Simulation summary

r2SCAN gives Ru<sub>2</sub>C [Pnnm, orthorhombic] a cell volume per atom of 11 A^3/atom.

N12 predicts that MoCu [Pmma, orthorhombic] has a cell volume per atom of 14 A^3/atom.

PBEsol predicts that GaAl2N3 [Immm] (-2.4% uniaxial strain along [010]) has a cell volume per atom of 9 A^3/atom.

mBEEF predicts that TaNi [P4/nmm] (-0.75% biaxial strain in the (001) plane) has a cell volume per atom of 14 A^3/atom.

PET-OMat-S+D3(BJ) (machine-learned potential) gives Zn5S2SeTe2 [I-4m2] a cell volume per atom of 23 A^3/atom.

r2SCAN gives Cs<sub>2</sub>Bi<sub>2</sub>O<sub>5</sub> [P1, triclinic] (-2.25% [100] uniaxial strain) a cell volume per atom of 23 A^3/atom.

TPSS predicts that MgPt<sub>2</sub>Si [I4/mmm, tetragonal] has a cell volume per atom of 15 A^3/atom.

PBEsol predicts that TaS [P6<sub>3</sub>/mmc, hexagonal] has a cell volume per atom of 15 A^3/atom.

HSE06 predicts that Ca<sub>2</sub>MnNi<sub>2</sub> [C2/m, monoclinic] has a cell volume per atom of 20 A^3/atom.

PBEsol predicts that Ba3Lu2S6 [I4/mmm] has a cell volume per atom of 28 A^3/atom.

vdW-DF2 gives TaW<sub>4</sub>Ru [Cmm2, orthorhombic] a cell volume per atom of 17 A^3/atom.

rVV10 predicts that 1T-HfTe2 [P-3m1] has a cell volume per atom of 31 A^3/atom.

r2SCAN predicts that Fr<sub>6</sub>H<sub>2</sub>Br<sub>3</sub>Cl [Cm, monoclinic] has a cell volume per atom of 45 A^3/atom.

HISS predicts that CrAl2Ga2 [Fmmm] has a cell volume per atom of 17 A^3/atom.

PBEsol predicts that Y<sub>2</sub>InP [C2/m, monoclinic] has a cell volume per atom of 25 A^3/atom.

PBEsol gives WRu<sub>2</sub>Ir [P4/mmm, tetragonal] a cell volume per atom of 14 A^3/atom.

PBEsol+D3 predicts that InGa3As2Sb2 [Amm2] has a cell volume per atom of 27 A^3/atom.

r2SCAN gives TiAu<sub>2</sub> [I4/mmm, tetragonal] ((100) plane strained biaxially by -2.4%) a cell volume per atom of 17 A^3/atom. In the lab, unstrained TiAu2 (I4/mmm) shows a volume of 16.74 Å³/atom (diffraction).

PBEsol gives Tl<sub>2</sub>In<sub>3</sub>P<sub>3</sub>S<sub>3</sub> [Pm, monoclinic] a cell volume per atom of 27 A^3/atom.

GAM predicts that Li<sub>3</sub>PO<sub>4</sub> [I-42m, tetragonal] has a cell volume per atom of 10 A^3/atom. Experimentally, Li3PO4 (Pnma) has a volume of 9.85 Å³/atom (diffraction).

PET-MAD-S 1.6 (machine-learned potential) predicts that Fr<sub>2</sub>Na<sub>3</sub>Cl<sub>5</sub> [C2/m, monoclinic] has a cell volume per atom of 31 A^3/atom.

BEEF-vdW gives Ba<sub>2</sub>ZrNbO<sub>6</sub> [Fm-3m, cubic] a cell volume per atom of 15 A^3/atom.

r2SCAN predicts that cuprite (Cu<sub>2</sub>O) ((111) plane strained biaxially by -1.5%) has a cell volume per atom of 13 A^3/atom. Measurements on unstrained Cu2O (Pn-3m) find a volume of 12.96 Å³/atom (diffraction).

PBEsol predicts that Au2Al2SSe3 [C2] has a cell volume per atom of 22 A^3/atom.